Formula; Symmetry; System; Method; Calculated E_g (direct) [eV]; measured
Ba2SrHf3O9; P4/mmm; -; PBEsol+U; 3.742; -
TiSeTe; -; sheet; DFT (PBE); 0.558; -
Y3AlN4; R-3m, No. 166; -; DFT (LDA); 1.042; -
ordered W0.75Mo0.25S0.25Se1.75; P3m1, No. 156; biaxially strained by -1% in the (0001) plane; PBE0@PBE; 2.547; -
In2GaAlSe6; Cm; -; SCAN; 0.951; -
ordered Ge0.375Si0.625; P3m1, No. 156; biaxially strained by -0.5% in the (0001) plane; DFT (PBEsol); 0.588; -
Mg3Zn2O5; R-3m; at 4 GPa; LAK; 3.268; -
ordered W0.5Mo0.5SSe; P-6m2, No. 187; biaxially strained by +1.5% in the (0001) plane; PBE+D3(BJ); 0.515; W0.5Mo0.5SSe (alloy, P63/mmc): optical gap 1.74 eV (nanostructure, UV-Vis absorbance)